Calculated properties

LDA gives a neutral selenium monovacancy (V_Se) in a sheet of ordered GeS0.5Se0.5 (supercell of 32 atoms) an ionization potential of 4.64 eV.
MACE-MPA-0 (machine-learned potential) predicts that Fe2CaP2 (I4/mmm, No. 139) has a formation energy of -0.85 eV per atom.
LDA predicts that Ga3In3SbAs5 (Cm, No. 8) has a formation energy of -0.22 eV per atom.
HSE06@PBE predicts that a (100) slab of lithium indate (I4_1/amd, No. 141) (t_film = 6.5 Å) has a calculated band gap of 3.22 eV. In the lab, LiInO2 (I41/amd) shows an optical gap of 4.0 eV (from a Tauc plot, at an unstated temperature, by diffuse reflectance, on a powder).
PBE0 predicts that a neutral barium monovacancy (V_Ba) (site 4 of 4) in Cu2Ba4O3S3 (P1, No. 1) (supercell of 36 atoms) (remark: doubtful) has a calculated widest gap near the Fermi level of 1.195 eV.
PBEsol predicts that a free-standing 2D crystal of AlBN2 has an ionization potential of 5.32 eV.
EAM (force field) gives FeCu (P4/mmm) a bulk modulus of 122 GPa.
HSEsol gives a neutral lead-on-calcium antisite defect (Pb_Ca) in PbCaB4C4 (I422, No. 97) (supercell of 40 atoms) a calculated widest gap near the Fermi level of 0.680 eV and a calculated gap between filled and empty levels of 0.680 eV.
LDA predicts that a free-standing 2D crystal of AlBiS3 (P3m1, No. 156) (2L) (remark: doubtful) has an electron affinity of 3.80 eV.
r²SCAN+D3(BJ) gives a free-standing 2D crystal of alpha-argentic fluoride (Pbca, No. 61) (4L) a work function of 6.98 eV.
revTPSS gives a free-standing 2D crystal of 3R-tungsten(IV) sulfide (3L) (remark: doubtful) an ionization potential of 5.25 eV. In the lab, WS2 (R3m) shows an ionisation energy of 5.74 eV (film, 1 layer).
PBEsol gives ordered Si0.25Ge0.75 (P3m1, No. 156) a volume of 22.0 Å³ per atom.